DFT results

compound, space group, functional, average volume per atom [Å3/atom], observed
Th3Si2, "P4/mbm, #127", rev-vdW-DF2, 25.3, volume 25.50 Å³/atom (diffraction)